First-principles data

formula & space group & system & theory & remark & result & experiment \\
\hline
Tl$_3$AsSe$_3$ & #160 & 2 GPa & DFT (PBE) & - & cell volume per atom 28.5 Å³/atom & Tl3AsSe3 (R3m) at ambient pressure: volume 28.50 Å³/atom (diffraction) \\
corundum-type In$_2$O$_3$ & - & under biaxial strain of +1.2% in the (0001) plane & DFT (PBE) & - & calculated band gap 0.81 eV & unstrained In2O3 (corundum (α), R-3c): optical gap 3.7 eV \\
MnFe2 & Fmmm & -0.8% biaxial strain in the (010) plane & DFT (PBE) & - & unit-cell parameter a 2.774 Å; unit cell dimension b 4.006 Å; c 11.97 Å; D$_{calc}$ 8.316 g/cc; mean distance to the closest neighbouring atom 2.424 Å; shortest Fe nearest-neighbour distance 2.424 Å & - \\
Ir$_2$PtPdSi$_4$ & #6 & under biaxial strain of +0.8% in the (001) plane & r2SCAN meta-GGA & - & cell volume per atom 14.8 Å³/atom & - \\
Cs$_2$AuBiBr$_6$ & #123 & 3 GPa & DFT (PBEsol) & doubtful & density of states within about 0.2 eV of the Fermi energy 0.151 states/eV per atom & - \\
CoZrNi$_2$Si$_4$ & #6 & - & DFT (PBEsol) & - & density of states within about 0.2 eV of the Fermi energy 0.452 states/eV per atom & - \\
PtPdNi2Si4 & Pm & -0.75% uniaxial strain along [010] & DFT (PBE) & - & density of states within about 0.2 eV of the Fermi energy 0.275 states/eV per atom; ΔE vs. the undeformed cell 0.295 meV/atom; uniaxial stress (tension positive) -0.865 GPa & - \\
Mo$_4$STe$_7$ & #156 & shear strain of +0.75% between the [1$\bar{1}$00] and [11$\bar{2}$0] directions & DFT-LDA & - & calculated band gap 0.00 eV & - \\